Calculated properties

With r2SCAN, we obtain for Sr3Ga2Cu2O5Se2 (I4/mmm) (-0.5% uniaxial strain along [100]) a lattice constant c of 27.42 Å, a density of 6.068 g/cm³, a mean distance to the nearest neighbour of 2.236 Å, a shortest distance from Se to its first shell of neighbours of 2.490 Å, a longest distance from Se to its first shell of neighbours of 2.493 Å and a mean transverse strain of 0.199 %.
Calculations on Cs2InCl5 (P4/mmm) (-0.5% uniaxial strain along [100]) with HSE06 yield a lattice constant c of 5.211 Å, a density of 3.115 g/cm³, a mean distance to the nearest neighbour of 2.815 Å, a shortest distance from In to its first shell of neighbours of 2.488 Å, a longest distance from In to its first shell of neighbours of 2.605 Å and a mean transverse strain of 0.043 %.
With r2SCAN, we obtain for AlBSb2 (R3m) (+0.75% biaxial strain in the (10-10) plane) a lattice constant c of 40.71 Å, a density of 4.870 g/cm³, a mean distance to the nearest neighbour of 2.419 Å, a shortest distance from Sb to its first shell of neighbours of 2.289 Å, a longest distance from Sb to its first shell of neighbours of 2.697 Å and a strain normal to the (10-10) plane of -0.397 %.
Calculations on trigonal ScGe2GaTe5 (P3m1, no. 156) with r²SCAN+rVV10 (remark: doubtful: two programs disagree under rev-vdW-DF2) yield a lattice constant c of 16.91 Å.
Calculations on C6H2F4 (P21/c) with r²SCAN+D3(BJ) (remark: doubtful: two programs disagree under rVV10) yield a lattice constant c of 6.117 Å. In experiments on it, a = 4.472, b = 10.285, c = 6.342 Å (single crystal, 135 K, single-crystal diffraction, on the paper's own axes).
Calculations on trigonal Ge3Si2C (P3m1, no. 156) (+2% (10-10) biaxial strain) with r2SCAN yield a lattice constant c of 18.86 Å, a density of 4.225 g/cm³, a mean distance to the nearest neighbour of 2.199 Å, a shortest distance from Ge to its first shell of neighbours of 2.043 Å, a longest distance from Ge to its first shell of neighbours of 2.514 Å and a strain normal to the (10-10) plane of -1.015 %.
Calculations on tetragonal GaPd6W (P4/mmm, no. 123) (+2% (100) biaxial strain) with r2SCAN yield a lattice constant c of 7.999 Å, a density of 12.29 g/cm³, a mean distance to the nearest neighbour of 2.725 Å, a shortest distance from Pd to its first shell of neighbours of 2.714 Å, a longest distance from Pd to its first shell of neighbours of 2.861 Å and a strain normal to the (100) plane of -2.288 %.
With r2SCAN, we obtain for 33R-silicon carbide (-1.2% (10-10) biaxial strain) a lattice constant c of 82.07 Å, a density of 3.291 g/cm³, a mean distance to the nearest neighbour of 1.870 Å, a shortest distance from Si to its first shell of neighbours of 1.869 Å, a longest distance from Si to its first shell of neighbours of 1.881 Å and a strain normal to the (10-10) plane of 0.379 %. In the lab, unstrained SiC (33R, R3m) shows a = 3.073, c = 82.96 Å. In the lab, unstrained SiC (4-layer polytype, P63mc) shows a density of 3.2 g/cm³ (ceramic, sintered, mixed 4H/6H, powder with 1.69 wt% O).
Calculations on tetragonal CoIr9Ru2 (P4/mmm, no. 123) (+1% (100) biaxial strain) with PBEsol yield a lattice constant c of 11.49 Å, a density of 19.94 g/cm³, a mean distance to the nearest neighbour of 2.674 Å, a shortest distance from Co to its first shell of neighbours of 2.668 Å, a longest distance from Co to its first shell of neighbours of 2.697 Å and a strain normal to the (100) plane of -0.782 %.
Calculations on hexagonal ZnBaSi (P63/mmc, no. 194) (+1.2% (10-10) biaxial strain) with r2SCAN yield a lattice constant c of 9.956 Å, a density of 4.669 g/cm³, a mean distance to the nearest neighbour of 2.841 Å, a shortest distance from Si to its first shell of neighbours of 2.501 Å, a longest distance from Si to its first shell of neighbours of 2.529 Å and a strain normal to the (10-10) plane of -0.599 %. As measured, unstrained ZnBaSi (P63/mmc) has a = 4.387, c = 9.683 Å (diffraction).
Calculations on scheelite SrWO4 (I41/a) (+1.5% uniaxial strain along [110]) with HSE06 yield a lattice constant c of 11.96 Å, a density of 6.193 g/cm³, a mean distance to the nearest neighbour of 1.919 Å, a shortest distance from O to its first shell of neighbours of 1.784 Å, a longest distance from O to its first shell of neighbours of 1.787 Å and a mean transverse strain of -0.442 %. Experimentally, unstrained SrWO4 (scheelite type, I41/a) has a = 5.4, c = 11.91 Å. Experimentally, unstrained SrWO4 (scheelite, I41/a) has a density of 6.354 g/cm³.
With PBEsol, we obtain for rhombohedral FePbIn2Cl6 (R-3, no. 148) (uniaxially strained by -1.6% along [11-20]) a lattice constant c of 16.85 Å, a density of 4.350 g/cm³, a mean distance to the nearest neighbour of 2.595 Å, a shortest distance from In to its first shell of neighbours of 3.082 Å, a longest distance from In to its first shell of neighbours of 3.201 Å and a mean transverse strain of 0.746 %.
Calculations on trigonal Cu2CdBaP2 (P-3m1, no. 164) with r2SCAN (remark: doubtful) yield a lattice constant c of 8.034 Å and a mean distance from the Cd site to its 12 nearest neighbours of 2.885 Å.
With PBEsol, we obtain for tetragonal Ga2Co5Fe (I4/mmm, no. 139) (uniaxially strained by -1% along [100]) a lattice constant c of 11.48 Å, a density of 9.037 g/cm³, a mean distance to the nearest neighbour of 2.426 Å, a shortest distance from Co to its first shell of neighbours of 2.411 Å, a longest distance from Co to its first shell of neighbours of 2.970 Å and a mean transverse strain of 0.348 %.
With HSE06, we obtain for LiLa2FeO6 (R-3) (-1% biaxial strain in the (11-20) plane) (remark: not the ground state) a lattice constant c of 12.92 Å, a density of 6.565 g/cm³, a mean distance to the nearest neighbour of 1.967 Å, a shortest distance from Li to its first shell of neighbours of 2.010 Å, a longest distance from Li to its first shell of neighbours of 2.030 Å and a strain normal to the (11-20) plane of 0.761 %.
With PBEsol, we obtain for tetragonal EuLi2GeS4 (I-42m, no. 121) (-0.75% (100) biaxial strain) a lattice constant c of 7.392 Å, a density of 3.925 g/cm³, a mean distance to the nearest neighbour of 2.367 Å, a shortest distance from S to its first shell of neighbours of 2.223 Å, a longest distance from S to its first shell of neighbours of 2.419 Å and a strain normal to the (100) plane of 0.476 %. Experiment gives unstrained EuLi2GeS4 (tetragonal, I-42m) a = 6.545, c = 7.696 Å (173 K) and a density of 3.694 g/cm³ (173 K, calculated from X-ray cell).
Calculations on tetragonal RaLi2GeSe4 (I-42m, no. 121) (uniaxially strained by -2.4% along [100]) with HSE06 yield a lattice constant c of 8.732 Å, a density of 4.909 g/cm³, a mean distance to the nearest neighbour of 2.543 Å, a shortest distance from Ra to its first shell of neighbours of 3.344 Å, a longest distance from Ra to its first shell of neighbours of 3.524 Å and a mean transverse strain of 0.877 %.
Calculations on magnesium metasilicate ilmenite (-3% (11-20) biaxial strain) with HSE06 yield a lattice constant c of 13.14 Å, a density of 3.993 g/cm³, a mean distance to the nearest neighbour of 1.783 Å, a shortest distance from Si to its first shell of neighbours of 1.734 Å, a longest distance from Si to its first shell of neighbours of 1.839 Å and a strain normal to the (11-20) plane of 1.677 %. When unstrained MgSiO3 (ilmenite type, R-3) is measured, a = 4.728, c = 13.559 Å. When unstrained MgSiO3 (ilmenite, R-3) is measured, the density is 3.81 g/cm³ (from X-ray cell).
With r²SCAN+D3(BJ), we obtain for trigonal Ge2Sn3S2Se8 (P3m1, no. 156) (remark: doubtful) a lattice constant c of 30.51 Å.
Calculations on tetragonal NbRbCs2OF5 (I4mm, no. 107) (+2% (100) biaxial strain) with r2SCAN yield a lattice constant c of 9.538 Å, a density of 4.342 g/cm³, a mean distance to the nearest neighbour of 2.315 Å, a shortest distance from O to its first shell of neighbours of 1.784 Å, a longest distance from O to its first shell of neighbours of 1.784 Å and a strain normal to the (100) plane of -1.928 %.
Calculations on trigonal CaB2F8 (P-3m1, no. 164) with rev-vdW-DF2 (remark: doubtful) yield a lattice constant c of 4.954 Å.
Calculations on rhombohedral GaNb4C2 (R-3m, no. 166) (uniaxially strained by +1% along [11-20]) with r2SCAN yield a lattice constant c of 35.25 Å, a density of 7.654 g/cm³, a mean distance to the nearest neighbour of 2.275 Å, a shortest distance from Ga to its first shell of neighbours of 2.839 Å, a longest distance from Ga to its first shell of neighbours of 3.170 Å and a mean transverse strain of -0.280 %.
With HSE06, we obtain for trigonal FeRbO6I (P312, no. 149) a lattice constant c of 6.423 Å, a density of 4.340 g/cm³, a mean distance to the nearest neighbour of 1.988 Å, a shortest distance from Fe to its first shell of neighbours of 1.881 Å and a longest distance from Fe to its first shell of neighbours of 1.881 Å.
With r2SCAN, we obtain for hexagonal NiTiGe (P-62m, no. 189) (-0.8% (10-10) biaxial strain) a lattice constant c of 3.669 Å, a density of 7.292 g/cm³, a mean distance to the nearest neighbour of 2.450 Å, a shortest distance from Ni to its first shell of neighbours of 2.366 Å, a longest distance from Ni to its first shell of neighbours of 2.943 Å and a strain normal to the (10-10) plane of 0.759 %. When unstrained NiTiGe (NiTiSi type, Pnma) is measured, the density is 7.11 g/cm³ (293 K, X-ray density, X-ray diffraction).